Computed values

Formula, Symmetry, System, experimental value, Theory, Remark, Ionisation energy [eV]
trigonal BaNa2S2 (11-20) surface, No. 164, 6.8 Å film, -, PBEsol, -, 4.23
cubic tin disulfide (001) surface, No. 227, 10.4 Å film, "SnS2 (2H polytype, hexagonal layered, P-3m1): ionisation energy 6.44 eV (single crystal, (001) face, 300 K, XPS valence band and secondary electron cut-off)", PBE, -, 5.96
HfO2, -, "(100) film, about 10 Å thick, with S for the outermost O", -, PBE, -, 6.59
H2Al2SO3, -, 2D slab, -, HSE06@PBE, doubtful, 3.54
wurtzite indium antimonide (11-20) surface, -, 7.0 Å film, InSb (F-43m): ionisation energy 4.8 eV (photoemission threshold), PBE, -, 4.90
rhombohedral HgGaAlO4 (11-20) surface, No. 160, 6.3 Å film, -, LDA, -, 6.66
monoclinic Ga4AlPAs4 (010) surface, No. 8, 7.9 Å film, -, r²SCAN, -, 5.37
orthorhombic ordered Ga0.4Al0.6As (100) surface, No. 44, 8.1 Å film, -, PBE0@PBE, -, 5.96
rhombohedral Sc2Se2Te, No. 160, "2D slab, 1 layer", -, LDA, doubtful, 5.72
SnGeSe3S, -, 2D slab, -, PBE, -, 5.85
α-cristobalite silica (001) surface, -, 7.1 Å film, SiO2 (amorphous): ionisation energy 9.4 eV, PBE, -, 8.14
monoclinic InGa3AlAs5 (010) surface, No. 8, 6.2 Å film, -, HSE06@PBE, -, 5.44
CdBe4S3Se2, R3m, "(11-20) surface, 5.4 Å film", -, r²SCAN, -, 6.38
orthorhombic In2AlAs2Sb (010) surface, No. 44, 6.4 Å film, -, PBE, -, 4.54
H2CrO2, Cmc21, "sheet, 1 layer", -, rVV10, not the ground state, 2.84
rhombohedral ordered InP0.4As0.6 (11-20) surface, No. 160, 8.6 Å film, -, r²SCAN, -, 5.28
Si2N2O, Cmc21, "(010) surface, 8.3 Å film", -, PBEsol+D3(BJ), -, 6.56
3R-molybdenum disulfide, No. 160, "2D slab, 2 layers", "MoS2 (2H monolayer, P63/mmc): ionisation energy 6.02 eV (monolayer, UPS)", PBE+D3(BJ), doubtful, 5.43
rutile SnO2, P42/mnm, "(001) surface, 8.1 Å film", SnO2 (P42/mnm): ionisation energy 7.9 eV (valence band maximum relative to vacuum), LDA, -, 6.50
monoclinic gallium oxide (100) surface, -, 6.0 Å film, -, PBEsol, -, 7.10
orthorhombic ordered In0.5Al0.5N (010) surface, No. 26, 11.6 Å film, -, PBE0@PBE, -, 6.34
orthorhombic ordered In0.4Ga0.6P (100) surface, No. 44, 8.0 Å film, -, PBE0@PBE, -, 6.09
ZnSn3O4, I4mm, "sheet, 3 layers", -, B3LYP, doubtful, 5.77
Bi2Sb4Se3Te6, C2/m, "sheet, 2 layers", -, LDA, -, 4.95